formula & space group & system & method & remark & net spin moment [μB per atom] & experimental value \\
\hline
Ir2 Ni3 Pt2 & #12 & - & DFT-r2SCAN & - & 0.6 & - \\
Al2 Mn2 Ni1 Ru1 Ti2 & #115 & - & DFT-PBEsol & - & 0.3 & - \\
rutile VO2 & P42/mnm & (101) surface, 11.9 Å film & DFT (LDA) & - & 0.3 & - \\
Ni4Zn & - & (110) film, about 12 Å thick ({210} on the underlying cubic axes), with Pt for the outermost Ni & DFT-HSE06 & - & 0.5 & - \\
perovskite InCrO$_3$ (100) & - & d$_{slab}$ = 5.4 Å & DFT-HSE06 & not the ground state & 0.6 & - \\
Cs1 I3 Ni1 & #194 & - & HSEsol & not the ground state & 0.4 & - \\
Co4 Ir1 Ru1 (010) & #38 & d$_{slab}$ = 6.5 Å & DFT-PBEsol & - & 1.2 & - \\
Hf1 Mn2 (10$\bar{1}$0) & #194 & d$_{slab}$ = 8.4 Å & DFT-PBEsol & doubtful & 0.4 & - \\
Mn1 Se1 Te1 & #156 & freestanding sheet, 3-layer stack & r2SCAN+rVV10 & - & 1.0 & - \\
Al2 C2 Mn1 Mo3 & #156 & - & DFT-PBEsol & - & 0.2 & - \\
Co3 Ta1 (100) & #139 & d$_{slab}$ = 7.2 Å & DFT-PBEsol & - & 0.6 & - \\
Ca3 Fe1 N3 & #63 & - & DFT-r2SCAN & - & 0.4 & - \\
FeW3 & Fm-3m & (110) surface, 6.5 Å film & DFT-PBEsol & - & 0.4 & - \\
Co5 Ga6 Ni1 (010) & #65 & d$_{slab}$ = 12.0 Å & WC & - & 0.0 & - \\
Co1 Ni2 (001) & #71 & d$_{slab}$ = 3.7 Å & DFT-PBEsol & - & 1.1 & - \\
Ca1 Cu3 Ge2 O12 Si2 & #12 & - & DFT-HSE06 & - & 0.1 & - \\
samarium(III) nitride & #225 & - & DFT-HSE06 & - & 2.5 & net moment = 0.0175 μB/atom (roughly, with spin and orbital parts nearly cancelling) \\
nickel(II) perrhenate & #164 & freestanding sheet, 2-layer stack & HISS & - & 0.2 & - \\
Ba1 Lu1 Ni1 O5 Yb1 & #44 & - & DFT-HSE06 & 4f moments left out & 0.2 & - \\
Co3 Cu3 Ni1 (010) & #44 & d$_{slab}$ = 8.7 Å & DFT-r2SCAN & - & 0.9 & - \\
Ru4FeGa5 & P4/mmm & - & HSE03 & - & 0.3 & - \\
Ag2 In1 Tm1 & #225 & - & DFT-PBEsol & - & 0.4 & - \\
Co1 Sb2 Sm1 & #129 & - & vdW-DF2 & - & 1.6 & - \\
Co3 Ir1 Ni2 (11$\bar{2}$0) & #156 & d$_{slab}$ = 5.1 Å & DFT-PBEsol & - & 1.3 & - \\
Ce1 Ga2 & #191 & - & DFT (LDA) & - & 0.2 & saturation moment per atom = 0.4667 μB \\
Ag1 Co4 Nb1 & #216 & - & rMGGAC & - & 1.0 & - \\
Al1 Ni5 (010) & #59 & d$_{slab}$ = 11.1 Å & HSEsol & - & 0.5 & - \\
Co3Al & P-6m2 & (11-20) surface, 7.7 Å film & DFT-r2SCAN & - & 1.3 & - \\
Ca1 Fe1 Mn1 Si2 & #119 & - & DFT-HSE06 & - & 1.1 & - \\
Co3 Ni1 Ru2 (11$\bar{2}$0) & #156 & d$_{slab}$ = 5.2 Å & DFT-HSE06 & doubtful: the cells may be in different spin or electronic states, so their differences needn't come from the stated change & 1.5 & - \\
Be3 Mn4 O12 Se1 Si3 & #218 & - & DFT-HSE06 & not the ground state & 0.9 & - \\
MnRhNiAl & F-43m & (110) surface, 4.1 Å film & DFT-PBEsol & - & 1.1 & - \\